Simulation summary

- PbSiGe2 (Amm2), +0.8% uniaxial strain along [100]: r²SCAN cell length a 4.177 Å, unit-cell parameter b 8.406 Å, c 11.94 Å, mass density 6.028 g/cm³, average nearest-neighbor distance 2.493 Å, minimum first-shell distance around Si 2.403 Å
- TaTi2Se4Te2 (P3m1): r2SCAN+D3(BJ) cell length a 3.551 Å, c 20.17 Å, mass density 6.390 g/cm³, average nearest-neighbor distance 2.649 Å, minimum first-shell distance around Ti 2.581 Å, longest Ti bond length in the first coordination shell 2.594 Å
- CoTeMoO6 (P2_12_12): r2SCAN+rVV10 (remark: not the ground state) cell length a 5.042 Å, unit-cell parameter b 5.211 Å, c 8.747 Å, mass density 5.469 g/cm³, average nearest-neighbor distance 1.849 Å; vs experiment: a = 5.055, b = 5.231, c = 8.808 Å (150 K, diffraction, on the paper's own axes)
- Mg2VPt5B2 (P4/mbm): PBE cell length a 10.02 Å, c 2.793 Å
- Mg2Cd5STe6 (Cm), uniaxial [010] strain of +1%: r²SCAN cell length a 32.52 Å, unit-cell parameter b 4.599 Å, c 6.344 Å, mass density 5.025 g/cm³, average nearest-neighbor distance 2.727 Å, minimum first-shell distance around Cd 2.579 Å
- Sc3Cu2Si4 (C2/m): r²SCAN cell length a 9.892 Å, unit-cell parameter b 3.970 Å, c 7.670 Å, mass density 4.337 g/cm³, average nearest-neighbor distance 2.464 Å, lattice angle β of the conventional cell 107.9 degrees
- W3MoO12 (I4mm): HSE06 cell length a 7.468 Å, c 7.989 Å, mass density 6.257 g/cm³, average nearest-neighbor distance 1.805 Å, minimum first-shell distance around Mo 1.698 Å, longest Mo bond length in the first coordination shell 1.884 Å
- HfZrW2C4 (P2/m): r²SCAN cell length a 5.505 Å, unit-cell parameter b 3.175 Å, c 5.519 Å, mass density 12.51 g/cm³, average nearest-neighbor distance 2.223 Å, lattice angle β of the conventional cell 109.4 degrees
- Ba2Cu2STeF2 (P4mm): HSE06 cell length a 4.260 Å, c 9.357 Å, mass density 5.862 g/cm³, average nearest-neighbor distance 2.579 Å
- D024 TiPt3 (P63/mmc), -2% biaxial strain in the (0001) plane: r²SCAN cell length a 5.445 Å, c 9.198 Å, mass density 17.81 g/cm³, average nearest-neighbor distance 2.720 Å, minimum first-shell distance around Pt 2.716 Å, longest Pt bond length in the first coordination shell 2.787 Å; vs experiment: unstrained TiPt3 (D0_24, Ni3Ti type, P63/mmc): a = 5.52, c = 9.029 Å
- Hf2IrSi2 (C2/m): r²SCAN cell length a 10.02 Å, unit-cell parameter b 3.964 Å, c 9.390 Å, mass density 12.27 g/cm³, average nearest-neighbor distance 2.516 Å, lattice angle β of the conventional cell 118.6 degrees
- V2SSe3 (Pmn2_1), +1.5% biaxial strain parallel to (001): r2SCAN+rVV10 cell length a 3.387 Å, unit-cell parameter b 6.003 Å, c 12.06 Å, mass density 5.022 g/cm³, average nearest-neighbor distance 2.406 Å, minimum first-shell distance around Se 2.451 Å
- Sr3GeO5 (P-43m): HSE06 cell length a 5.309 Å, mass density 4.611 g/cm³, average nearest-neighbor distance 2.112 Å
- Ti7CoCu8 (Pmm2), uniaxial [001] strain of +1.5%: r²SCAN cell length a 3.079 Å, unit-cell parameter b 12.13 Å, c 5.908 Å, mass density 6.792 g/cm³, average nearest-neighbor distance 2.527 Å, minimum first-shell distance around Co 2.437 Å
- tellurite (tellurium dioxide), at 6 gigapascals: HSE06+D3 cell length a 4.991 Å, unit-cell parameter b 5.588 Å, c 11.76 Å, mass density 6.463 g/cm³, average nearest-neighbor distance 1.906 Å, minimum first-shell distance around Te 1.899 Å; vs experiment: TeO2 (Pbca): a = 5.464, b = 5.607, c = 12.035 Å (diffraction, on the paper's own axes); TeO2 (tellurite, Pbca) at ambient pressure: density = 5.9 g/cm³
- Hf4NbMoN6 (Amm2): r²SCAN cell length a 5.506 Å, unit-cell parameter b 9.209 Å, c 5.294 Å, mass density 12.21 g/cm³, average nearest-neighbor distance 2.221 Å